SrP (space group P-62m, #189) was studied in r2SCAN+rVV10, where its volume equals 28.1 Å³/atom. When SrP (P-62m) is measured, the volume is 28.14 Å³/atom (diffraction).
NaLiHgGe (space group P2_1/m, #11) was studied in r2SCAN+rVV10, where its volume equals 22.1 Å³/atom.
Within r2SCAN, cubic strontium difluoride is found to have a volume of 16.2 Å³/atom. Experimentally, it has a volume of 16.26 Å³/atom (diffraction).
Within r2SCAN, Pt3AgO (space group P-3, #147) is found to have a volume of 15.0 Å³/atom.
Al2Mo4O9 (space group P-3c1, #165) was studied in r2SCAN+U, where its volume equals 10.8 Å³/atom.
scandium sesquisulfide (space group Pbcn, #60) was studied in r2SCAN+rVV10, where its volume equals 20.4 Å³/atom.
Within r2SCAN+rVV10, Rh3SbTe5 (space group Cm, #8) is found to have a volume of 23.6 Å³/atom.
OsSe6 (space group P2_1, #4) was studied in r2SCAN+rVV10, where its volume equals 24.6 Å³/atom.
Within r2SCAN, ZnPd2SiO5 (space group P222_1, #17) is found to have a volume of 12.4 Å³/atom.
Within r2SCAN, ZnAl3O5 (space group P2_1/c, #14) is found to have a volume of 9.2 Å³/atom.
SrMn3S4 (space group P3121) was studied in r2SCAN, where its volume equals 23.1 Å³/atom.
Within HSE06+D3, boron nitride (space group P6_3/mmc, #194) is found to have a volume of 9.5 Å³/atom. Experimentally, BN (P63/mmc) has a volume of 9.04 Å³/atom (diffraction).